Formula & Space group & Case & Functional & Remark & Result & experiment \\
\hline
Ba$_3$Mg$_2$Cu$_2$As$_4$ & P$\bar{3}$m1 & - & LDA & doubtful: it includes the strain energy of another functional's geometry & ΔE$_f$ -0.8 eV/atom & - \\
Mg4GeSe2S3 & Cm & - & PET-OMAD-S (machine-learned potential) & - & transverse elastic wave velocity in the polycrystal 3.468 km/s; Debye characteristic temperature from elastic data 429.5 K & - \\
YTiGe & P4/nmm & - & HISS & - & calculated electronic band gap 0.0 eV & - \\
HfNb$_3$ & P4/mmm & - & OFR2 & - & mean atomic volume 18 Å³/atom & - \\
LaTiO & P4/nmm & - & PBEsol+SOC & - & near-Fermi-level density of states (DOS, window half-width ≈ 0.2 eV) 1.058 states/eV per atom; maximum local spin moment 0.605 μ_B; largest magnitude of the atomic orbital moment μ$_L$ 0.012 μ_B & - \\
Sr$_2$LaSbO$_6$ & C2/m & - & HSE06 & - & mean La-site bond distance (CN = 6) 2.369 angstrom & - \\
Mg4As2O & I4/mmm & - & MACE-MPA-0 (machine-learned potential) & - & lowest zone-center optical phonon frequency (negative if imaginary) 82.99 1/cm & - \\
h-BN & P63/mmc & - & GW (G0W0@r2SCAN) & - & calculated smallest direct gap 6.553 eV & BN (hexagonal (h-BN), P63/mmc): smallest direct gap = 6.45 eV (film, doped, 300 K, photocurrent excitation spectroscopy) \\
B5N2PAs2 & Cm & - & r2SCAN+SOC & - & electron effective mass m* 0.47 m0 & - \\
ZrSc$_3$In$_2$Al$_2$ & I4mm & - & PET-MAD-S 1.6 (machine-learned potential) & - & mean atomic volume 21 Å³/atom & - \\
BaPbGe$_2$O$_6$ & Fm$\bar{3}$m & - & MACE-MPA-0 (machine-learned potential) & - & compression modulus 159 GPa & - \\
Hf$_2$CSe & R$\bar{3}$m & - & PET-MAD-S 1.6 (machine-learned potential) & - & mean atomic volume 16 Å³/atom & - \\
PdAu$_2$Zn & I$\bar{4}$m2 & - & BEEF-vdW & without LO-TO splitting & highest optical phonon frequency at Γ 152 1/cm & - \\
YCd2AsO6 & R3 & - & r²SCAN & - & mean atomic volume 12 Å³/atom & - \\
yttrium titanium boride YTiB₄ & Pmma & 2/2 superlattice & GGA-PBEsol & - & Debye characteristic temperature from elastic data 927.1 K & - \\
Sc$_3$Ni$_2$Hg & P4/mmm & using the Sc$_3$Ni$_2$Zn cell parameters & LDA & - & near-Fermi-level density of states (DOS, window half-width ≈ 0.2 eV) 0.742 states/eV per atom & - \\